DFT results

| formula | space group | system | theory | result | experimental value |
|---|---|---|---|---|---|
| GaAl3AsSb3 | P3m1 | -1% biaxial strain in the (10-10) plane | r²SCAN | volume 27 Å³ per atom | - |
| cesium tetrafluoroaurate | P4/mmm | - | r²SCAN | reflectance at 589 nm 51.16 %; refractive index at 589 nm 0.366; extinction coefficient at 589 nm 1.063; refractive index at 193 nm 1.161; extinction coefficient at 193 nm 0.296 | - |
| n-butane (C₄H₁₀) | - | - | HSE06+D3 | calculated smallest direct gap 8.526 eV | - |
| GdSbO₄ | P2/c | - | GGA-PBEsol | shear modulus (Hill average) 71.20 GPa; Young's modulus (Hill average) 180.5 GPa; largest spin moment on one atom 6.855 μB; Poisson's ratio (Hill average) 0.268; longitudinal speed of sound in a polycrystal 5.497 km/s; transverse speed of sound in a polycrystal 3.096 km/s | - |
| In₃Np | Pm3̄m | - | optPBE-vdW | formation energy -0.1 eV per atom | - |
| Pt₃MoSe₈ | C2/m | - | r2SCAN+rVV10 | lattice constant a 22.44 Å; lattice constant b 3.647 Å; lattice constant c 6.494 Å; density 8.533 g/cm³; mean distance to the nearest neighbour 2.520 Å; β of the conventional cell 106.0 ° | - |
| GaSe₂ | P1 | - | r²SCAN | shear modulus (Hill average) 16.00 GPa; Young's modulus (Hill average) 38.82 GPa; Poisson's ratio (Hill average) 0.213; longitudinal speed of sound in a polycrystal 3.008 km/s; transverse speed of sound in a polycrystal 1.816 km/s | - |
| Rh₄HfLa₂Ge₃ | P4̄m2 | -1% biaxial strain in the (100) plane | MACE-MPA-0 (machine-learned potential) | energy relative to the unstrained cell 1.968 meV/atom; mean in-plane stress, positive in tension -1.638 GPa | - |
| BaRh2Sb2 | I4/mmm | on the lattice of BaRh2As2 | r2SCAN+rVV10 | calculated band gap 0.0 eV | - |
| SbNi₈CuSn₂ | P3m1 | - | PET-OMat-S (machine-learned potential) | formation energy -0.1 eV per atom | - |
| diiron carbide | I4/mcm | at 12 GPa | LDA | net magnetic moment 0.6 μB per atom | Fe2C (ε) at ambient pressure: saturation moment per atom = 1.15 μB |
| ZnBrI | P6₃mc | at 4 GPa | r2SCAN+D3(BJ) | calculated smallest direct gap 2.725 eV | - |
| PbNi₃Ca₈ | Pm | - | r²SCAN | density 3.120 g/cm³; mean distance to the nearest neighbour 2.818 Å; lattice constant a 6.259 Å; lattice constant b 3.943 Å; lattice constant c 15.18 Å; β of the conventional cell 91.46 ° | - |
| B2 AuTi | Pm3̄m | at 2.5 GPa | r²SCAN | lattice constant a 3.241 Å; density 11.94 g/cm³; mean distance to the nearest neighbour 2.807 Å; shortest distance from Ti to its first shell of neighbours 2.807 Å; longest distance from Ti to its first shell of neighbours 2.807 Å; change in volume -1.631 % | AuTi (Pm-3m) at ambient pressure: a = 3.254 Å (diffraction) |
| Sc6AlGaO2 | Fmmm | - | GGA-PBEsol | density of states within about 0.2 eV of the Fermi level 0.573 states/eV per atom | - |
| MoW₂Ge₂Si₄ | Fmm2 | +4.5% shear strain between [001] and [100] | rev-vdW-DF2 | density of states within about 0.2 eV of the Fermi level 0.174 states/eV per atom; energy relative to the unstrained cell 11.89 meV/atom; shear stress 5.825 GPa | - |